r2SCAN run on LiEuBi (P63/mmc), on the lattice of LiBaBi (remark: doubtful) finished: N(E) within ~0.2 eV of EF = 0.248 states/eV per atom
r2SCAN run on HfPdCu (I4mm), -1% biaxial strain in the (110) plane finished: N(E) within ~0.2 eV of EF = 0.355 states/eV per atom, average electron speed at the Fermi level = 5.387 10⁵ m/s, total energy per atom referenced to zero strain = 3.731 meV per atom, mean biaxial stress (tension positive) = -3.834 GPa
N12 run on Mg5NiIn (P4/mmm), +0.75% biaxial strain in the (001) plane finished: N(E) within ~0.2 eV of EF = 0.382 states/eV per atom, mean biaxial stress (tension positive) = 0.501 GPa
PBEsol run on Au4BSi (C2/m), on the lattice of Pt4BSi finished: N(E) within ~0.2 eV of EF = 0.344 states/eV per atom
HSE12s run on TaCoNiGa (F-43m), on the lattice of TaCoNiAl finished: N(E) within ~0.2 eV of EF = 0.329 states/eV per atom, spin polarization near EF = -11.05 %, largest single-site spin moment (m_max) = 1.901 μ_B
HSE06 run on Ta2Se3 (P2_1/m) finished: N(E) within ~0.2 eV of EF = 0.297 states/eV per atom
LDA run on AgInS2 (P3m1) (remark: doubtful: the average over energy may be far from the value at the Fermi level itself, and can even change the other way) finished: N(E) within ~0.2 eV of EF = 0.185 states/eV per atom
r2SCAN run on Ru4Ga (I4/m) finished: N(E) within ~0.2 eV of EF = 1.141 states/eV per atom
LDA run on In2GaTe2S (P4mm), at 4 GPa finished: N(E) within ~0.2 eV of EF = 0.431 states/eV per atom
PBEsol+SOC run on Pd2CuGa (P4/mmm), -0.8% biaxial strain in the (001) plane finished: N(E) within ~0.2 eV of EF = 0.189 states/eV per atom, average electron speed at the Fermi level = 5.962 10⁵ m/s
PBEsol run on Ta3B4 (Immm), +0.75% uniaxial strain along [001] finished: N(E) within ~0.2 eV of EF = 0.260 states/eV per atom, total energy per atom referenced to zero strain = 0.898 meV per atom, uniaxial stress σ (positive in tension) = 3.771 GPa
MS-PBEl run on AuZn2 (Immm) finished: N(E) within ~0.2 eV of EF = 0.253 states/eV per atom, average electron speed at the Fermi level = 12.12 10⁵ m/s
AM05 run on Nb2CrMn (Fm-3m) finished: N(E) within ~0.2 eV of EF = 0.792 states/eV per atom, average electron speed at the Fermi level = 3.992 10⁵ m/s, G_VRH = 87.77 GPa, Young's modulus (Voigt–Reuss–Hill average) = 233.7 GPa, single-crystal elastic constant C11 = 422.6 GPa, single-crystal elastic constant C12 = 134.9 GPa
r2SCAN run on Pb3Hg2S4Te (R3m), at 4 GPa finished: N(E) within ~0.2 eV of EF = 0.058 states/eV per atom
TASK run on SrPd2In (R-3m) finished: N(E) within ~0.2 eV of EF = 0.423 states/eV per atom
PBEsol run on MoMnRuZn (F-43m), on the lattice of MoMnFeZn finished: N(E) within ~0.2 eV of EF = 0.805 states/eV per atom, average electron speed at the Fermi level = 2.565 10⁵ m/s, spin polarization near EF = -64.37 %, largest single-site spin moment (m_max) = 0.782 μ_B
TM run on Cu2Ag (C2/m) finished: N(E) within ~0.2 eV of EF = 0.298 states/eV per atom
PBEsol run on In2AgP (Cmcm), on the lattice of Na2AgP finished: N(E) within ~0.2 eV of EF = 0.394 states/eV per atom
LDA run on Co4AgAl5 (P4/mmm) finished: N(E) within ~0.2 eV of EF = 0.524 states/eV per atom, largest single-site spin moment (m_max) = 0.000 μ_B
rVV10 run on Pt5GaAs (P4/mmm) finished: N(E) within ~0.2 eV of EF = 0.196 states/eV per atom
PBEsol run on Ba2IrO4 (P2/m) finished: N(E) within ~0.2 eV of EF = 0.607 states/eV per atom, spin polarization near EF = -41.03 %, G_VRH = 37.19 GPa, Young's modulus (Voigt–Reuss–Hill average) = 96.58 GPa, largest single-site spin moment (m_max) = 0.339 μ_B, polycrystalline Poisson's ratio ν (Hill average) = 0.298; vs experiment: Ba2IrO4 (I4/mmm): ordered moment 0.34 μB (for Ir, muon spin rotation)
LDA run on PtAgRu6 (P4/mmm) finished: N(E) within ~0.2 eV of EF = 1.286 states/eV per atom
SCAN run on D022 zirconium trialuminide finished: N(E) within ~0.2 eV of EF = 0.331 states/eV per atom, average electron speed at the Fermi level = 6.216 10⁵ m/s
r2SCAN run on Fe6GaSi (P-6m2) finished: N(E) within ~0.2 eV of EF = 0.574 states/eV per atom, spin polarization near EF = -27.55 %, largest single-site spin moment (m_max) = 2.559 μ_B